Simulation summary

At the PBEsol level, BaMgO8P2Rb2 (space group P-3m1, #164) (remark: doubtful) shows a hole mass (harmonic mean over directions) of 2.257 m_e.
According to PBE+D3(BJ), AgBrIK (space group R3m, #160) has a hole mass (harmonic mean over directions) of 0.847 m_e.
At the GFN1-xTB (tight binding) level, GeSi13 (space group R3m, #160) (-1% biaxial strain in the (0001) plane) shows a hole mass (harmonic mean over directions) of 0.299 m_e.
At the GFN1-xTB (tight binding) level, SSeW (space group P-6m2, #187) (-1% biaxial strain in the (0001) plane) shows a hole mass (harmonic mean over directions) of 1.176 m_e, an energy relative to the unstrained cell of 2.321 meV/atom and a mean in-plane stress, positive in tension of -2.212 GPa.
According to PBE, C7Si6Sn (space group R3m, #160) (+1% biaxial strain in the (11-20) plane) has a hole mass (harmonic mean over directions) of 0.605 m_e, an energy relative to the unstrained cell of 3.306 meV/atom and a mean in-plane stress, positive in tension of 4.710 GPa.
According to r2SCAN+rVV10, As2Ge2Te5 (space group P-3m1, #164) (+2.4% biaxial strain in the (0001) plane, other dimensions held) has a hole mass (harmonic mean over directions) of 0.182 m_e.
According to PBE, Pb2ZrTiO6 (space group Pmm2) (-1.2% biaxial strain in the (010) plane) (remark: doubtful) has a hole mass (harmonic mean over directions) of 0.575 m_e.
According to PBE, a 2D slab of AuCl (gold(I) chloride) (-1% biaxial strain in its plane) (remark: doubtful) has a hole mass (harmonic mean over directions) of 0.576 m_e.
At the PBEsol level, ordered Ta1.5Nb0.5O5 (space group Pm, #6) shows a hole mass (harmonic mean over directions) of 2.077 m_e.
According to PBEsol, Sc2GaAlO6 (scandium gallium aluminum oxide) (space group P-6m2, #187) (-2.25% uniaxial strain along [1-100]) has a hole mass (harmonic mean over directions) of 1.174 m_e, an energy relative to the unstrained cell of 3.724 meV/atom and a uniaxial stress, positive in tension of -4.924 GPa.
According to PBEsol, LaLuF6 (lanthanum lutetium fluoride) (space group P2/m, #10) (remark: doubtful) has a hole mass (harmonic mean over directions) of 1.995 m_e.
At the rev-vdW-DF2 level, InAl5P6 (indium aluminum phosphide) (space group P3m1, #156) shows a hole mass (harmonic mean over directions) of 0.384 m_e.
At the r2SCAN level, HfZrTiO6 (space group P3m1) shows a hole mass (harmonic mean over directions) of 0.712 m_e.
At the PBE+D3 level, As4Cl3P3 (space group Pc, #7) (+2.25% biaxial strain in the (001) plane) (remark: doubtful) shows a hole mass (harmonic mean over directions) of 1.483 m_e.
At the mBJ level, Ag2TaNbO6 (silver tantalum niobium oxide) (space group R-3, #148) (+2% uniaxial strain along [0001]) (remark: doubtful) shows a hole mass (harmonic mean over directions) of 1.872 m_e.
According to PBEsol, Pb2TiSiO6 (space group Fm-3m) has a hole mass (harmonic mean over directions) of 0.431 m_e, a shear modulus (Hill average) of 109.9 GPa, a Young's modulus (Hill average) of 279.9 GPa, a Poisson's ratio (Hill average) of 0.273 and a longitudinal speed of sound in a polycrystal of 6.322 km/s.
According to PBEsol, a 2D slab of CdMnCl4 (cadmium manganese chloride) (-1% uniaxial strain in its plane, at right angles to a shortest lattice vector) (remark: doubtful) has a hole mass (harmonic mean over directions) of 1.513 m_e.
According to PBEsol, Br3Ge2I3K2 (space group Cm, #8) has a hole mass (harmonic mean over directions) of 0.072 m_e.
According to PBEsol, ZrGeO4 (zirconium germanate) (space group I-4m2, #119) (at 2 GPa) (remark: doubtful) has a hole mass (harmonic mean over directions) of 5.091 m_e.
At the vdW-DF-cx level, ZrS2 (zirconium disulfide) (space group P4_2/nmc, #137) shows a hole mass (harmonic mean over directions) of 0.354 m_e.
According to PBE+D3(BJ), ordered Mo0.75W0.25Se2 (space group Pmm2, #25) (+0.75% biaxial strain in the (010) plane) has a hole mass (harmonic mean over directions) of 0.857 m_e, an energy relative to the unstrained cell of 1.353 meV/atom and a mean in-plane stress, positive in tension of 1.635 GPa.
At the PBE level, alpha-quartz-type carbon dioxide (remark: doubtful) shows a hole mass (harmonic mean over directions) of 1.772 m_e.
According to PBE, Mg2TiO4 (magnesium orthotitanate) (space group Fd-3m, #227) (on the lattice of Mg2SiO4) has a hole mass (harmonic mean over directions) of 1.911 m_e.
According to PBEsol, GaAlAs2 (space group P3m1) (+1.5% biaxial strain in the (0001) plane, other dimensions held) has a hole mass (harmonic mean over directions) of 0.148 m_e, an energy relative to the unstrained cell of 5.442 meV/atom and a mean in-plane stress, positive in tension of 2.487 GPa.
According to PBE, AlVO4 (aluminum vanadate) (space group P-42_1m, #113) has a hole mass (harmonic mean over directions) of 2.544 m_e.
According to AM05, TaVO5 (space group P21/m) (+2.25% shear strain between [100] and [010]) has a hole mass (harmonic mean over directions) of 2.467 m_e.
According to PBEsol, Ag6GaAlF12 (silver gallium aluminum fluoride) (space group R-3m, #166) (remark: doubtful) has a hole mass (harmonic mean over directions) of 4.481 m_e.
At the RPBE level, Ge2NbO6Sc (space group Amm2, #38) shows a hole mass (harmonic mean over directions) of 0.901 m_e.
According to r2SCAN, cubic perovskite cesium lead bromide (-0.8% uniaxial strain along [111]) has a hole mass (harmonic mean over directions) of 0.177 m_e, an energy relative to the unstrained cell of 0.119 meV/atom and a uniaxial stress, positive in tension of -0.106 GPa. In experiments on unstrained CsPbBr3 (Pnma), the hole mass is 0.24 m_e (single crystal, angle-resolved photoelectron spectroscopy).
At the PBE level, HgSeTe7Zn7 (space group Pm, #6) (-1% uniaxial strain along [001]) shows a hole mass (harmonic mean over directions) of 0.186 m_e, an energy relative to the unstrained cell of 0.766 meV/atom and a uniaxial stress, positive in tension of -0.758 GPa.
At the PBEsol level, BrCl5Cs2Ge2 (space group Cmmm, #65) shows a hole mass (harmonic mean over directions) of 0.055 m_e.
At the LDA level, Ga3In5S2Se6 (space group P3m1, #156) shows a hole mass (harmonic mean over directions) of 0.120 m_e.